DFT-PBE predicts that La12Ni6Pb (space group Im-3) has a unit-cell parameter a of 10.26 angstrom.
DFT-PBEsol predicts that ScLaSi2O7 (space group No. 5) has a unit-cell parameter a of 6.916 angstrom, a length of lattice vector b of 8.778 angstrom, a c of 4.674 angstrom, a ρ of 4.187 g/cm^3, a ⟨dNN⟩ of 1.738 angstrom and a β angle of the conventional unit cell of 100.3 °.
In the lab, unstrained ZnS (F-43m) shows a highest zone-centre phonon of 277 cm⁻¹ (Raman scattering at room temperature). DFT-PBEsol gives cubic zinc sulfide (-2.4% (001) biaxial strain) (remark: without LO-TO splitting) a highest optical phonon frequency at Γ of 294 cm⁻¹.
DFT-PBE predicts that Al6PAs4Sb (space group R3) has a V/N of 24 Å³ per atom.